CaPt3ZnAl [P2/m, no. 10] by WC → density of states within about 0.2 eV of the Fermi energy 0.362 states/eV per atom
CsK2Cl3 [P-3m1] by r²SCAN → calculated lowest direct band-gap energy E_dir 5.582 eV
LiScIrP [F-43m] by WC → formation energy -0.8 eV per atom
PbGe2Te3 [Cm, no. 8], +2% biaxial strain in the (001) plane, other dimensions held by DD-r2SCANH → calculated lowest direct band-gap energy E_dir 1.281 eV
In2Ga2STe3 [P3m1, no. 156] by r2SCAN+D3(BJ) → calculated band gap Eg 0.7 eV
Cd2BeSSe2 [P3m1, no. 156] by optB86b-vdW → calculated band gap Eg 0.9 eV
In3AlO6 [R3] by PBEsol → electron effective mass 0.21 m0
NbAl2Mn3 [P4/mmm, no. 123], on the lattice of HfAl2Mn3 by r2SCAN+rVV10 → net spin moment 1.4 μ_B/atom
ScGa4N5 [I-4m2, no. 119] by B3PW91 → calculated band gap Eg 3.3 eV
SnBiTe3 [R-3, no. 148] by HSE06+D3(BJ) → electron effective mass 0.09 m0
AgAuS2 [C2/m], -1% uniaxial strain along [100] by r2SCAN-L → density of states within about 0.2 eV of the Fermi energy 0.113 states/eV per atom
aluminum orthophosphate [P21, no. 4], -2.4% biaxial strain in the (001) plane by HSE06 → volume per atom 15 Å3/atom [measured: unstrained AlPO4 (P3221): volume 12.88 Å³/atom (298 K, diffraction)]
LaNi2As2 [I4/mmm, no. 139], -1.5% biaxial strain in the (001) plane by r2SCAN-L → calculated band gap Eg 0.0 eV
HgZn3S3Te [R3m, no. 160], +0.8% uniaxial strain along [1-100] by PET-MAD-S 1.6+D3(BJ) (machine-learned potential) (remark: without LO-TO splitting) → highest phonon wavenumber at q = 0 (without LO–TO splitting) 327 1/cm
ZrIrCoAl [F-43m, no. 216] by HISS → net spin moment 0.2 μ_B/atom
In4AlP4Bi [Imm2, no. 44] by BEEF-vdW (remark: doubtful: it includes the strain energy of another functional's geometry) → formation energy -0.2 eV per atom